Simulation summary

We ran PET-OMat-S (machine-learned potential) on AsCdSeY (R3m) and found that its volume is 32.3 Å^3/atom. We ran r2SCAN on ordered AgInSe1.5S0.5 (Pm) (+1% strain applied along the [010] axis) and found that its unit cell dimension a is 5.919 Å, its unit cell dimension b is 4.348 Å, its c lattice constant is 8.564 Å, its crystallographic density D_x is 5.383 g/cm³, its average distance from each atom to its closest neighbor is 2.511 Å and its smallest first-neighbour distance of sulfur is 2.398 Å. When KRb3AuICl2 (Pm) is calculated with r2SCAN, the static dielectric constant ε_0 is 5.4. We ran GAM on Na4BeAs2 (R-3m) (remark: doubtful) and found that its average high-frequency dielectric constant is 5.487 and its isotropically averaged refractive index n(λ → ∞) is 2.342. When Zr3MoSi2 (Fmm2) is calculated with HSE06, the E_form is -0.70 eV atom⁻¹. When CN3Nb2W2 (Pm) is calculated with PBEsol (remark: without LO-TO splitting), the highest phonon wavenumber at q = 0 (without LO–TO splitting) is 697 cm-1. We ran PET-OMat-S (machine-learned potential) on NiW (Pmma) and found that its lowest optical phonon frequency at Γ (imaginary shown as negative) is 57.12 cm-1. We ran HSE06 on AlCaGa3 (I4mm) and found that its average DOS within approximately ±0.2 eV of the Fermi level is 0.161 states/eV per atom. When Hf4Cr (I4/m) is calculated with vdW-DF3-opt1, the volume is 19.2 Å^3/atom. Experiment gives unstrained Ge3N4 (Fd-3m) a refractive index of 2.4 (Brillouin scattering combined with laser ultrasonics). When spinel Ge3N4 (+1.5% strain applied along the [111] axis) is calculated with PBEsol, the lowest optical phonon frequency at Γ (imaginary shown as negative) is 144.5 cm-1, the average high-frequency dielectric constant is 7.046, the isotropically averaged refractive index n(λ → ∞) is 2.654 and the birefringence n_∥ − n_⊥ relative to the optic axis is 0.032. When W2Re2S7Se (P3m1) is calculated with rVV10, the second-order elastic constant C33 is 57.39 GPa, the second-order elastic constant C44 is 14.63 GPa and the isotropic Poisson ratio (VRH) is 0.252. When As2S2Se (Pnnm) is calculated with PBEsol, the bulk modulus is 29 GPa. We ran PET-OMat-S (machine-learned potential) on La2PtS (R-3m) and found that its G_H is 21.55 GPa, its modulus of elasticity (Hill average) is 58.02 GPa, its second-order elastic constant C11 is 91.34 GPa, its second-order elastic constant C12 is 42.80 GPa, its second-order elastic constant C13 is 50.15 GPa and its second-order elastic constant C33 is 97.98 GPa. When orthorhombic InO4V (-0.75% (100) biaxial strain) is calculated with TASK, the theoretical minimum direct band gap is 4.018 eV. We ran r2SCAN on HfInMg2Rh4 (P4/mmm) and found that its phonon-limited basal-plane resistivity at 300 K is 5.896 μΩ cm, its c-axis electron-phonon resistivity at 300 K is 4.955 μΩ cm, its electron-phonon coupling strength λ is 0.067 and its electron mean free path (EMFP) at 300 K is 48.31 nm. When F6LiSrZn (P312) (+1.5% (0001) biaxial strain) is calculated with HISS, the lowest optical phonon frequency at Γ (imaginary shown as negative) is -1390 cm-1.